First-principles data

## RuSn2 (space group No. 140)
r2SCAN+rVV10 results
mean atomic volume: 19 Å3/atom
experiment: volume 19.37 Å³/atom (diffraction)

## CsBrF4 (space group Immm)
r2SCAN+rVV10 results
calculated density: 4.27 g/cm3
formation energy ΔEcp relative to the most competing phases: -74 meV/atom
cohesive energy (E_coh): 2.77 eV atom⁻¹

## AuSiAs (space group No. 9)
optB86b-vdW results
mean atomic volume: 21 Å3/atom

## K3SbS4 (space group I-43m)
r2SCAN+rVV10 results
magnetization M: 0.0 Bohr magnetons per atom

## NaAsF6 (sodium hexafluoroarsenate) (space group No. 148)
r2SCAN+rVV10 results
E_f: -2.6 eV atom⁻¹

## NaCaAs (space group No. 62)
r2SCAN, of the electrons alone, at long wavelengths results
birefringence: 0.027
refractive index: 2.747

## CaRhGe2 (space group No. 63)
PBEsol with the coupling to phonons results
Sommerfeld coefficient: 7.78 mJ/(mol K²)

## AcNiGe2Si (space group No. 107), compare: mixture
BEEF-vdW results
E_f (BEEF-vdW): -0.549 eV atom⁻¹
BEEF-vdW ensemble spread in E_form: 0.135 eV atom⁻¹
spread of ΔE = E − E(competing-phase mixture): 32 meV/atom
fraction of the ensemble in which it is lower in energy than the mixture of competing phases: 52 %

## Hf3HgB4 (space group No. 166)
DFT-r2SCAN results
intrinsic (phonon-limited) resistivity along the easy transport direction at 300 K: 17.30 μΩ·cm
ratio of the resistivity along the least conductive direction to that along the most conductive: 3.70
electrical resistivity due to phonon scattering at 77 K, calculated with Ziman's formula and the r2SCAN functional: 3.95 μΩ·cm
r2SCAN relative temperature coefficient of the electron-phonon resistivity, d(ln ρ)/dT, at 300 K: 0.383 % per K
Drude relaxation time at 300 K (r2SCAN): 14.9 fs
ħω_p (r²SCAN): 3.79 eV

## Th2Au2Zn (space group No. 127)
DFT-r2SCAN results
magnetization M: 0.0 Bohr magnetons per atom

## ZrCl3 (zirconium trichloride) (space group No. 193)
rev-vdW-DF2 results
magnetization M: 0.0 Bohr magnetons per atom

## CaNb2O6 (calcium metaniobate) (space group No. 147)
DFT-HSE06 results
E_f: -2.9 eV atom⁻¹
experiment: CaNb2O6 (Pbcn): formation enthalpy -2664 kJ/mol, or -3.068 eV/atom (powder, 298.15 K)

## CaGeS2 (space group No. 11)
DFT-r2SCAN results
computed smallest direct gap: 1.00 eV

## TlCuMnS2 (space group I-4m2)
DFT-r2SCAN results
computed bandgap energy: 1.4 eV

## PSCl (space group No. 8)
r2SCAN+D4 results
calculated density: 1.93 g/cm3

## hexagonal Pd2As
PBEsol with the coupling to phonons results
Sommerfeld coefficient: 8.44 mJ/(mol K²)